First-principles data

r2SCAN run on Mg(ClO4)2 [P21/c] finished: bulk/shear modulus ratio = 1.58, longitudinal speed of sound = 4.96 km/s, transverse elastic wave velocity vt = 2.90 km/s, mean sound speed = 3.22 km/s, Debye temperature θD = 409 K, minimum phonon thermal conductivity = 1.1 W/(m·K)
r2SCAN run on SrPd₁₂P₆ [R-3m] finished: zz component of the Sr electric-field-gradient tensor in its principal axis system = -1.40 ×10²¹ V/m², asymmetry parameter of the electric field gradient at Sr = 0.00, unsigned quadrupole coupling constant (QCC) of Sr = 10.3 MHz, highest ν_NQR(Sr) = 1.72 MHz, zz component of the P electric-field-gradient tensor in its principal axis system = -1.50 ×10²¹ V/m², asymmetry parameter of the electric field gradient at P = 0.62
r2SCAN run on V₁₂PtSi₃ [Pmmm] finished: real permittivity ε′ at 633 nm = -4.4, imaginary part of the dielectric constant at a wavelength of 633 nm = 34
r2SCAN run on VAl [P2₁/m] finished: unsigned quadrupole coupling constant (QCC) of Al = 3.94 MHz, highest ν_NQR(Al) = 1.10 MHz
r2SCAN run on Sr₃WO₅Cl₂ [Cmcm] finished: hole effective mass along the a axis = 1.1 m_0, hole effective mass along the c axis = 1.9 m_0
r2SCAN run on Na(O₂)₄ [R-3m] (remark: metallic, and in good metals electrons carry most of the heat) finished: bulk/shear modulus ratio = 1.88, longitudinal speed of sound = 3.55 km/s, transverse elastic wave velocity vt = 1.98 km/s, mean sound speed = 2.20 km/s, Debye temperature θD = 266 K, minimum phonon thermal conductivity = 0.69 W/(m·K)
r2SCAN+rVV10 run on ytterbium trichloride (YbCl₃) [P4₂/mnm] finished: formation energy = -2.39 eV per atom; vs experiment: YbCl3 (γ): formation enthalpy -228.7 kcal/mol (298 K)
r2SCAN run on Y3RhIr2Zn2In [Amm2] finished: L* value = 79, a* (CIELAB colour) = -1, CIELAB yellow-blue coordinate b* = 2, CIELAB chroma C* = 2
r2SCAN run on abhurite (Sn₂₁O₆(OH)₁₄Cl₁₆) finished: computed direct-gap volume deformation potential aV = 0.20 eV, modulus of hydrostatic compression = 20.7 GPa
r2SCAN+U run on Y2FeNpO8 [Cmmm] finished: unsigned on-site spin magnetic moment (Fe, w/ SOC) = 3.88 Bohr magnetons
r2SCAN run on cadmium metatitanate (CdTiO₃) [Pmc2₁] finished: computed Eg^dir = 2.83 eV; vs experiment: CdTiO3 (Pnma): band gap 2.8 eV (powder, diffuse reflectance)
r2SCAN+rVV10 run on RbPuSiS₄ [P-1] finished: magnetization M = 0.71 μB per atom